Computed values

Pd (palladium) (Fm-3m); PET-OMAD-S (machine-learned potential); bulk modulus 206 GPa [experimental value: bulk modulus = 189 GPa (fcc, 293 K, adiabatic)]
TiSiO4 (titanium orthosilicate) (Cmmm); GGA-PBEsol; bulk modulus 257 GPa
Nb (Im-3m); GFN1-xTB (tight binding); bulk modulus 101 GPa [experimental value: bulk modulus = 171 GPa (isothermal, diamond anvil cell XRD)]
OsS2 (osmium(IV) sulfide) (Pa-3), constrained to the FeS2 lattice; GGA-PBE; bulk modulus 367 GPa
BeZn3S3Se (P3m1); GGA-PBEsol; bulk modulus 78 GPa
B2NP (P-6m2); r2SCAN+rVV10; bulk modulus 95 GPa
Co2NiCu (Imm2); EAM (force field); bulk modulus 165 GPa
ZnBi2SiO6 (R3); MACE-MPA-0 (machine-learned potential); bulk modulus 94 GPa
Ag2MgHgAs2S6 (P1); PET-OMat-S (machine-learned potential); bulk modulus 27 GPa
germanium-II; GFN1-xTB (tight binding); bulk modulus 102 GPa [experimental value: Ge (diamond structure, Fd-3m): bulk modulus = 77 GPa (single crystal)]
ScYN2 (P4/mmm); DFT-LDA; bulk modulus 198 GPa
PbBi (Pm-3m); GGA-PBEsol; bulk modulus 51 GPa
AgCl (silver monochloride) (P63mc); MACE-MPA-0+D3(BJ) (machine-learned potential); bulk modulus 36 GPa [experimental value: AgCl (Fm-3m): bulk modulus = 44 GPa]
LaSc2N3 (P-3m1); MACE-MPA-0+D3(BJ) (machine-learned potential); bulk modulus 171 GPa
Hf3Co3GeSi2 (P-62m); SevenNet-0 (machine-learned potential); bulk modulus 167 GPa
Al2AsSb (P-4m2), on the lattice of Ga2AsSb; r²SCAN; bulk modulus 68 GPa
ZnGaAlSe4 (I-4); DFT-LDA; bulk modulus 48 GPa
In2Te5 (diindium pentatelluride) (I4/m); GGA-PBEsol; bulk modulus 20 GPa
alpha-AuTi3 (Pm-3m); PW91; bulk modulus 133 GPa
zinc-blende gallium monoarsenide (F-43m); PBE+D3(BJ); bulk modulus 67 GPa [experimental value: bulk modulus = 75 GPa (cubic)]
FeGa2S4 (iron thiogallate) (P-42m); PET-OMat-S (machine-learned potential) (remark: not the ground state); bulk modulus 48 GPa
Sc5In2N7 (I4/mmm); PET-OMat-S (machine-learned potential); bulk modulus 181 GPa
Cd2SeSO8 (Pm); SevenNet-0 (machine-learned potential); bulk modulus 53 GPa
wurtzite InP (P63mc); MACE-MPA-0+D3(BJ) (machine-learned potential); bulk modulus 68 GPa [experimental value: InP (F-43m): bulk modulus = 72.5 GPa]